Simulation summary

- B12AsP [#160]: DFT (PBEsol) average volume per atom 8.9 Å3/atom
- NbPt [#51]: TM average volume per atom 16.0 Å3/atom
- FeB-type HfSi [Pnma], at 2.5 GPa: r2SCAN-L average volume per atom 16.6 Å3/atom; vs measured: HfSi (Pnma) at ambient pressure: volume = 16.97 Å³/atom (diffraction)
- ScPdAg [#107]: DFT-LDA average DOS within approximately ±0.2 eV of the Fermi level 0.596 states/eV per atom, Fermi-surface average of vF 4.224 10⁵ m/s